We ran DFT (PBEsol) on Ruddlesden-Popper barium orthostannate (space group I4/mmm, #139) and found that its ρ is 6.642 g/cm³, its average nearest-neighbor distance is 2.228 Å, its unit cell dimension a is 4.161 Å, its unit-cell parameter c is 13.21 Å and its average nearest-neighbor distance at the 6-coordinate Sn site is 2.078 Å. In the lab, it shows a = 4.141, c = 13.283 Å (powder). In the lab, Ba2SnO4 (I4/mmm) shows a density of 6.4 g/cm³ (nanostructure, experimental, nanocrystalline powder, hydrostatic in toluene).
We ran HSE06 hybrid DFT on Ca2O6TiV (space group P4/mmm, #123) (at p = 1.5 GPa) (remark: doubtful) and found that its magnetic moment per atom is 0.10 Bohr magnetons per atom.
When SnGe (space group Pmm2) (-3% uniaxial strain along [010]) is calculated with r2SCAN meta-GGA, the density of states within about 0.2 eV of the Fermi energy is 0.070 states/eV per atom.
We ran DFT (PBE) on N2Sr2Zn (space group I4/mmm, #139) (+2% (001) biaxial strain, out-of-plane dimension fixed) (remark: without LO-TO splitting) and found that its highest phonon wavenumber at q = 0 (without LO–TO splitting) is 625 cm-1.
We ran DFT (PBEsol) on GaAlN2 (space group P3m1) (-1% biaxial strain in the (0001) plane) and found that its conduction-band effective mass is 0.24 m_e.
We ran DFT (PBE) on O7ScSi2Y (space group C2, #5) and found that its conduction-band effective mass is 2.07 m_e.
We ran PBE+U on BiMnO2F2 (space group C2/c) and found that its maximum site-projected spin moment is 3.880 μB.
When CdS4Zn3 (space group P3m1, #156) (uniaxially strained by +1.6% along [0001]) is calculated with PBEsol0, the calculated minimum direct band gap is 3.078 eV. In the lab, Cd0.25Zn0.75S (alloy, P63mc) shows a band gap of 3.2 eV (film, optical absorption).
When CGe3SnTa3 (space group Cm, #8) is calculated with r2SCAN meta-GGA, the average volume per atom is 16.2 Å3/atom.
When SnSi3 (space group R3m) is calculated with DFT (PBEsol), the average volume per atom is 23.3 Å3/atom.
When CsCo2As2 (space group I4/mmm) is calculated with PET-OMat-S (machine-learned potential), the average volume per atom is 22.1 Å3/atom.
We ran DFT (PBEsol) on GeO6Si2 (space group C2, #5) (uniaxially strained by +2.4% along [001]) and found that its calculated band gap Eg is 4.66 eV.
When β-quartz GeO2 (space group P6222) is calculated with DFT (PBE), the calculated band gap Eg is 3.26 eV. In experiments on GeO2 (rutile, P42/mnm), the band gap is 4.6 eV.
When Cu3PS2Se2 (space group C2, #5) (+2.25% shear deformation between [100] and [010]) is calculated with r2SCAN meta-GGA, the calculated band gap Eg is 0.70 eV.
When VN (space group Fm-3m) (at 9 GPa) is calculated with BLYP, the DOS at EF is 0.933 states/eV per atom and the average band velocity magnitude at EF is 4.112 10⁵ m/s.
We ran HSE03 on a sheet of SnBi2Te4 and found that its ionization energy is 5.41 eV.